Computed values

monoclinic Ti3GeO8 (P2/m, #10), neutral O vacancy (site 4 of 4), supercell size: 48 atoms; DFT-PBE (remark: doubtful); largest atomic spin magnetic moment: 0.202 μ_B
scheelite-type hafnium germanate; SevenNet-l3i5+D3(BJ) (machine-learned potential); average volume per atom: 10.4 Å³ per atom; vs measured: volume = 10.34 Å³/atom (diffraction)
D019 yttrium trialuminide; DFT-PBEsol; a-axis length: 6.229 angstrom; unit-cell parameter c: 4.568 angstrom; calculated density: 3.674 g/cm³; average distance from each atom to its closest neighbor: 2.830 angstrom; min. internuclear distance: 2.761 angstrom; vs measured: a = 6.276, c = 4.582 Å (Ni3Sn type, single crystal, X-ray diffraction); YAl3 (hexagonal, high-temperature): density = 3.6 g/cm³
orthorhombic intermetallic CuAl4 (Immm, #71), (001)-oriented surface, d_slab = 7.0 Å; DFT-PBEsol; workfunction: 4.09 eV
CoAl (R-3m), (11-20) surface, 9.4 Å film; DFT-PBEsol; electronic DOS in a window of about ±0.2 eV centered on the Fermi energy: 0.983 states/eV per atom; spin polarization near EF: -40.23 %; largest atomic spin magnetic moment: 1.067 μ_B
tetragonal intermetallic RuIrZnSn (P4mm, #99); PET-MAD-S 1.6 (machine-learned potential); average volume per atom: 15.0 Å³ per atom
rhombohedral potassium yttrium tetrafluoride (KYF4) (R-3m, #166), (11-20)-oriented surface, d_slab = 6.0 Å; r2SCAN+SOC; surface energy σ: 0.49 J/m²
trigonal Sn2SiGe3 (P3m1, #156), (11-20)-oriented surface, 6.3 Å slab, dangling bonds saturated with H; DFT (LDA); computed energy gap: 1.22 eV
NbFeSb (F-43m), (110) surface, 16.8 Å film; MACE-MPA-0+D3(BJ) (machine-learned potential); surface energy σ: 2.31 J/m²
rhombohedral BST50 (BaSrTi2O6) (R3m, #160); SevenNet-l3i5 (machine-learned potential); average volume per atom: 13.0 Å³ per atom
half-Heusler BiNiY, neutral Y self-interstitial, supercell size: 24 atoms; DFT (r2SCAN) (remark: doubtful); net spin magnetic moment per cell: 0.497 μ_B; largest atomic spin magnetic moment: 0.043 μ_B
BaAg2SnS4 (I222), (001) surface, 12.5 Å film; DFT-PBE; average distance from each atom to its closest neighbor: 2.541 angstrom; film thickness measured between the outermost atomic centers: 11.18 angstrom; min. internuclear distance: 2.387 angstrom